First-principles data

AlGaTeSSe in Pc, 2:2 superlattice / PET-OMAD-S (machine-learned potential) / polycrystalline shear modulus in the Voigt-Reuss-Hill approximation: 14.80 GPa / Young's modulus E in the Hill approximation: 36.81 GPa / Hill-averaged Poisson ratio: 0.244 / isotropic aggregate VP: 3.323 km/s / isotropic aggregate VS: 1.934 km/s / Debye temperature ΘD from the average sound velocity: 210.0 K
BaCaSi4 in P6/mmm, 2 + 2 superlattice / PET-OMAD-S (machine-learned potential) / C44: 40.18 GPa / Hill-averaged Poisson ratio: 0.396
Nb6AlSb in Pm-3, 1:1 superlattice / HSE06 / theoretical VBM–CBM gap: 0.0 eV
LaAuInGa2 in Imm2 / PET-MAD-S 1.6 (machine-learned potential) / volume: 22 Å^3/atom
HfScGa4 in Pmma, 2:2 superlattice / r2SCAN / volume: 17 Å^3/atom
CV2 in P-3m1 / HSE06 / theoretical VBM–CBM gap: 0.0 eV [lab value: VC0.5 (alloy, orthorhombic, Pbcn): band gap = 0 eV (a metal, no gap)]
CaCoAuSi2 in I-4m2 / r2SCAN / volume: 17 Å^3/atom
ordered TaMo1.5W1.5 in Pmmn, 2:2 superlattice / r2SCAN / near-Fermi-level density of states (DOS, window half-width ≈ 0.4 eV): 0.417 states/eV per atom
AgPtB in P-6m2, 2:2 superlattice / vdW-DF3-opt1 / heat of formation: 0.3 eV per atom
Ti2GaZn3 in R-3m / PBEsol / heat of formation: -0.3 eV per atom
Mo2IrCo in P4/mmm / PBEsol / near-Fermi-level density of states (DOS, window half-width ≈ 0.4 eV): 0.709 states/eV per atom
PtAlIn in P4/mmm, 2:2 superlattice / PBEsol / volume: 19 Å^3/atom
LaRhBN in P4/nmm / r2SCAN / volume: 14 Å^3/atom
PbHfO3 in Amm2 / vdW-DF-C09 / theoretical VBM–CBM gap: 2.6 eV [lab value: PbHfO3 (perovskite, Pbam): band gap = 3.4 eV (optical measurement)]
hexagonal WC in P-6m2 / PET-OMat-S (machine-learned potential) / volume: 11 Å^3/atom [lab value: volume = 10.38 Å³/atom (300 K, diffraction)]
Cr2C in I4/mcm / r2SCAN / mass per unit volume: 7.245 g/cm3 / mean distance to the closest neighbouring atom: 2.119 Å / a-axis lattice constant: 4.846 Å / cell parameter along the c axis: 4.529 Å / mean nearest-neighbour (NN) distance of carbon for a coordination number of 10: 2.148 Å
Sr2Ag2PBi in P3m1 / PET-MAD-S 1.6 (machine-learned potential) / polycrystalline shear modulus in the Voigt-Reuss-Hill approximation: 27.61 GPa / Young's modulus E in the Hill approximation: 68.76 GPa / C11: 103.7 GPa / C12: 46.30 GPa / C13: 18.83 GPa / C33: 57.80 GPa
AsPTe2S4 in P1, 2:2 superlattice / PBEsol / mass per unit volume: 3.571 g/cm3 / mean distance to the closest neighbouring atom: 2.249 Å / a-axis lattice constant: 5.938 Å / lattice parameter b: 8.614 Å / cell parameter along the c axis: 9.574 Å / mean nearest-neighbour (NN) distance of arsenic for a coordination number of 3: 2.290 Å
PtPdNiAl in Pmmm / HISS / near-Fermi-level density of states (DOS, window half-width ≈ 0.4 eV): 0.169 states/eV per atom / spin polarisation near the Fermi level: -8.48 % / largest local spin magnetic moment μ_spin: 0.932 μB
TaWRh4Ni2 in Amm2, 1:1 superlattice / PET-OMat-S (machine-learned potential) / volume: 14 Å^3/atom
Sr2FeRuO6 in Fm-3m / PBEsol+U / near-Fermi-level density of states (DOS, window half-width ≈ 0.4 eV): 0.367 states/eV per atom / spin polarisation near the Fermi level: 29.34 % / largest local spin magnetic moment μ_spin: 3.993 μB
Ta2NiIrP2 in P2_1/m, 4:4 superlattice / r2SCAN / near-Fermi-level density of states (DOS, window half-width ≈ 0.4 eV): 0.415 states/eV per atom
AgNi in Cmmm / WC / near-Fermi-level density of states (DOS, window half-width ≈ 0.4 eV): 1.121 states/eV per atom / spin polarisation near the Fermi level: -49.68 % / largest local spin magnetic moment μ_spin: 0.491 μB
AlB2-type NbB2 in P6/mmm / r2SCAN / volume: 9 Å^3/atom
Hf4MnFe3 in P4/mmm / PBEsol (remark: doubtful: the average over energy may be far from the value at the Fermi level itself, and can even change the other way) / near-Fermi-level density of states (DOS, window half-width ≈ 0.4 eV): 0.655 states/eV per atom
AgAuCu2Co2Sn2 in Pmmm, 1:1 superlattice / r2SCAN / mass per unit volume: 11.06 g/cm3 / mean distance to the closest neighbouring atom: 2.653 Å / a-axis lattice constant: 3.924 Å / lattice parameter b: 4.209 Å / cell parameter along the c axis: 7.156 Å / mean nearest-neighbour (NN) distance of silver for a coordination number of 12: 2.766 Å
Pb3SnO in Pm-3m / LDA / near-Fermi-level density of states (DOS, window half-width ≈ 0.4 eV): 0.330 states/eV per atom
W3Sn in Pm-3n / AM05 / volume: 16 Å^3/atom
Sc3C in R-3m / PBEsol / a-axis lattice constant: 3.278 Å / cell parameter along the c axis: 24.64 Å / mass per unit volume: 3.191 g/cm3 / mean distance to the closest neighbouring atom: 2.510 Å / mean nearest-neighbour (NN) distance of carbon for a coordination number of 6: 2.254 Å
ScGaNb2O8 in P-1, 2:2 superlattice / r2SCAN / volume: 11 Å^3/atom
CsRhS2 in R-3m / r2SCAN / harmonic mean of the directional hole effective masses: 1.050 m0
RuPt4Au in Amm2 / PET-OMat-S (machine-learned potential) / Debye temperature ΘD from the average sound velocity: 214.2 K